AlAg2 [Cmmm, no. 65] (-0.5% uniaxial strain parallel to [010]) was studied in PBEsol, where its atomic volume equals 16 Å³/atom.

Within PET-MAD-S 1.6 (machine-learned potential), IrTiZr [Imma, no. 74] (-0.5% (001) biaxial strain) is found to have an atomic volume of 18 Å³/atom.

Sc3Zr2Co2 [C2/m] was studied in PBEsol, where its atomic volume equals 19 Å³/atom.

Within PET-OMAD-S (machine-learned potential), Ag4CdAs2 [R-3m, no. 166] is found to have an atomic volume of 18 Å³/atom.

MnCs2F5 [P4/mmm, no. 123] was studied in PBEsol (remark: not the ground state), where its atomic volume equals 21 Å³/atom.

Within r2SCAN, GaZnHf [P6_3/mmc, no. 194] is found to have an atomic volume of 17 Å³/atom.

Within PBEsol, InRu4Zr5 [P4/mmm, no. 123] (+1.2% uniaxial strain parallel to [100]) is found to have an atomic volume of 18 Å³/atom.

As measured, Ca2GeO4 (Pnma) has a volume of 14.46 Å³/atom (295 K, diffraction). Within PBEsol, K2NiF4-type Ca2GeO4 is found to have an atomic volume of 12 Å³/atom.

Within PBEsol, Co3ZrGe4 [Pm, no. 6] is found to have an atomic volume of 14 Å³/atom.

Within PBEsol, Ta2Mg2O7 [C2/m, no. 12] is found to have an atomic volume of 14 Å³/atom.

Within PET-MAD-S 1.6 (machine-learned potential), pyrite-type GeN2 is found to have an atomic volume of 9 Å³/atom.

Within PET-OMat-S (machine-learned potential), Co6Hf4InMg3 [Pm, no. 6] is found to have an atomic volume of 16 Å³/atom.

Within PBEsol, Pd3Pt5Co2Si5 [R3m, no. 160] is found to have an atomic volume of 15 Å³/atom.

Within rVV10, CdAsI [P2_1/m, no. 11] (-3% (001) biaxial strain) is found to have an atomic volume of 34 Å³/atom.

Measurements on unstrained Cr2Se3 (R-3) find a volume of 19.49 Å³/atom (diffraction). Within r2SCAN, Cr2Se3 [P-31c, no. 163] (+2% (0001) biaxial strain) is found to have an atomic volume of 21 Å³/atom.

Ni5Mo [Cmmm, no. 65] was studied in PBEsol, where its atomic volume equals 11 Å³/atom.